compound	symmetry	measured	theory	remark	volume [Å³/atom]
AlGa3As2N2	Fmm2	-	DFT-PBE	-	17.2
ScGaN2	Pmn2_1	-	PET-OMat-S (machine-learned potential)	-	13.1
titanium monosulfide	P-6m2	TiS (R-3m): volume = 14.86 Å³/atom (diffraction)	DFT (LDA)	-	14.0
Si3Ge5	Amm2	-	DFT-PBE	-	22.4
Al2NP	P3m1	-	PET-MAD-S 1.6+D3(BJ) (machine-learned potential)	-	14.7
CdHg3SeSTe2	Cm	-	DFT-r2SCAN	-	31.5
rhombohedral chromium(III) chloride	-	CrCl3 (P3212): volume = 22.60 Å³/atom (diffraction)	rev-vdW-DF2	-	21.8
ZrC	Immm	ZrC (Fm-3m): volume = 12.98 Å³/atom (298 K, diffraction)	DFT-PBEsol	-	12.7
LaScY2O6	R3	-	SevenNet-0 (machine-learned potential)	-	14.9
W3Mo4	C2/m	-	DFT-PBE	-	15.9
Cd4SeS3	Pm-3m	-	MACE-MPA-0 (machine-learned potential)	-	21.6
Mg2STe	Pmn2_1	-	DFT-PBEsol	-	27.3
TlBi	F-43m	-	PET-OMat-S (machine-learned potential)	-	43.1
Cs3CoF6	Fm-3m	-	SevenNet-0 (machine-learned potential)	not the ground state	21.1
corundum-type In2O3	R-3c	volume = 12.61 Å³/atom (diffraction)	DFT-PBEsol	-	12.7
AgGaSeTe	Cm	-	PET-OMAD-S (machine-learned potential)	-	22.2
AlGa3P2As2	Fmm2	-	PET-MAD-S 1.6+D3(BJ) (machine-learned potential)	-	21.2
InGaAlAs3	Pm	-	PET-OMat-S+D3(BJ) (machine-learned potential)	-	24.6
Pt3Ag2Au	P4/mmm	-	PET-OMat-S (machine-learned potential)	-	16.6
Ga5AlP3N3	Cm	-	SevenNet-l3i5 (machine-learned potential)	-	15.5
Al4PSbAs2	Cm	-	PET-MAD-S 1.6 (machine-learned potential)	-	23.8
GeCN2O	Cc	-	DFT-PBEsol	-	9.7
LuAl3	P6_3/mmc	-	DFT-r2SCAN	-	18.4
BaCaMo2O8	I-4	-	PET-OMat-S (machine-learned potential)	-	15.5
PdPb2	I4/mcm	volume = 22.95 Å³/atom (diffraction)	EAM (force field)	doubtful: it relaxed to a cell whose proportions differ from the given one's by over 8%	25.1
NbSb2O3	P4/mmm	-	MACE-MPA-0 (machine-learned potential)	-	15.3
MgLa2TiO6	P21/c	volume = 12.10 Å³/atom (diffraction)	DFT-PBE	-	12.5
ScInAl2N4	P3m1	-	PET-OMat-S+D3(BJ) (machine-learned potential)	-	12.6
MoW2Al	Imm2	-	PET-MAD-S 1.6 (machine-learned potential)	-	15.6
Bi3Sb	Cm	-	PET-OMAD-S (machine-learned potential)	-	33.3
Al4As3P	P-43m	-	PET-OMat-S+D3(BJ) (machine-learned potential)	-	22.1
LaAu2Sn	Fm-3m	-	MACE-MPA-0 (machine-learned potential)	-	24.0